DFT results

We ran r2SCAN on Sn3PbGe2Si2 [C2] and found that its calculated band gap is 0.00 eV.
Experiment gives Li2PtO3 (C2/m) a = 5.184 Å (on the paper's own axes). We ran r2SCAN on lithium platinate [C2/m] (uniaxial strain ∥ [100]: +0.75%) and found that its unit-cell edge length a is 5.234 angstrom, its lattice parameter b is 8.961 angstrom, its lattice parameter c is 5.072 angstrom, its D_calc is 7.649 g cm⁻³, its average distance from each atom to its closest neighbor is 2.055 angstrom and its shortest Pt–X distance (X in the first shell) is 2.027 angstrom.
We ran r2SCAN on scandium(III) sulfide [Immm] and found that its Hill-averaged shear modulus G_H is 41.10 GPa, its Hill-averaged Young's modulus is 101.7 GPa, its Poisson's ratio (Hill) is 0.237, its aggregate compressional wave velocity V_P is 6.460 km s⁻¹ and its speed of sound (shear waves, polycrystal) is 3.792 km s⁻¹.
We ran r2SCAN on MgSc3Ir2 [P4/mmm] and found that its formation energy is -0.81 eV atom⁻¹.
We ran HSE06 on ordered Si0.625Ge0.375 [P1] and found that its V/N is 19.1 Å3/atom.
When Mg3Ag2Zn [Cmmm] is calculated with AM05, the near-Fermi-level density of states (DOS, window half-width ≈ 0.2 eV) is 0.279 states/eV per atom.
We ran TASK on HgZnSeS [Cc] and found that its calculated band gap is 1.40 eV.
We ran PET-OMat-S (machine-learned potential) on ErNbSi [P4/nmm] and found that its formation energy is -0.63 eV atom⁻¹.
When LuScS2Cl2 [Pmm2] is calculated with r²SCANh, the calculated band gap is 3.14 eV.
We ran PET-OMAD-S (machine-learned potential) on TaMoPt2Al4 [Pmmm] and found that its bulk modulus K is 178 GPa.
When Mn2GaSi [Cmmm] is calculated with PBEsol, the unit-cell edge length a is 3.736 angstrom, the lattice parameter b is 3.740 angstrom, the lattice parameter c is 6.819 angstrom, the D_calc is 7.239 g cm⁻³, the average distance from each atom to its closest neighbor is 2.485 angstrom and the average bond length from Ga to its 12 closest atoms is 2.631 angstrom.
When VPd7 [I4/mmm] (+1% uniaxial strain along [110]) is calculated with TASK, the near-Fermi-level density of states (DOS, window half-width ≈ 0.2 eV) is 0.834 states/eV per atom.